First-principles data

r²SCAN gives Sn4S2SeTe in Pmmm, No. 47 (cell parameters taken from Pb4S2SeTe) (remark: doubtful) a density of states within about 0.2 eV of the Fermi level of 0.021 states/eV per atom.

SevenNet-0 (machine-learned potential) gives ErGa2 in P6/mmm (remark: doubtful: it relaxed to a cell whose proportions differ from the given one's by over 8%) a volume of 20.6 Å³/atom. As measured, it has a volume of 20.26 Å³/atom (diffraction).

PBE predicts that a two-dimensional crystal of diantimony trisulfide has an ionization energy of 6.11 eV.

HSE06 predicts that strontium dioxide in Cmmm, No. 65 (under 4 GPa) has a computed band gap of 4.46 eV.

SCAN predicts that diindium trioxide in Pbcn, No. 60 (biaxial ε_∥ = +0.5%, (001) plane) has a mean electron effective mass of 0.16 m_e. In the lab, unstrained In2O3 (cubic, Ia-3) shows an electron mass of 0.3 m_e.

LDA predicts that TiTaSi2 in Pmmm has a bulk modulus of 171 GPa.

PBE gives hafnium titanate in Cm, No. 8 a computed smallest direct gap of 3.187 eV.

GLLB-SC gives ScGaAl2N4 in P-42m, No. 111 ([001]–[100] shear strain: +2.25%) (remark: doubtful) a hole mass (harmonic mean over directions) of 1.946 m_e.